Computed values

YScAg3 [Cmcm] by PET-MAD-S 1.6 (machine-learned potential) => GH 25.71 GPa, Young's modulus E in the Hill approximation 69.08 GPa, maximum zone-centre phonon frequency ω_max of the modelled cell 188.6 cm^-1, mixing enthalpy with respect to I4/mmm Sc2Ag3 and I4/mmm Y2Ag3 13.05 meV per atom, Poisson's ratio (Hill) 0.343, polycrystalline P-wave velocity 3.848 km s⁻¹
NbNi2 [Immm], +3.6% (001) biaxial strain by MS1 => volume per atom 13.3 Å³/atom
Pt2NiRu5 [I4/mmm] by GGA-PBEsol => incompressibility 315 GPa
ordered Sr2In0.5Ga2.5Si [Imm2] by GAM => formation energy per atom -0.10 eV/atom
Mg2GeO4 (magnesium orthogermanate) [Fd-3m] by DFT-LDA => volume per atom 9.8 Å³/atom [measured: volume 10.01 Å³/atom (diffraction)]
ordered In0.5Ga0.5As0.75Sb0.25 [P3m1] by r²SCAN => length of lattice vector a 4.228 Å, c-axis lattice parameter 14.05 Å, ρ_calc 5.463 g/cm3, average nearest-neighbor distance ⟨dNN⟩ 2.554 Å, shortest bond length from As to its first coordination sphere 2.471 Å, longest As bond length in the first coordination shell 2.631 Å
Mn3ZnS2Te2 [Pm], +3.6% shear strain between [001] and [010] by MACE-MPA-0 (machine-learned potential) => maximum zone-centre phonon frequency ω_max of the modelled cell 279.0 cm^-1
CdAs2 [I4122], -0.8% uniaxial strain along [001] by HSE => lowest zone-centre optic mode frequency (negative when imaginary) 52.67 cm^-1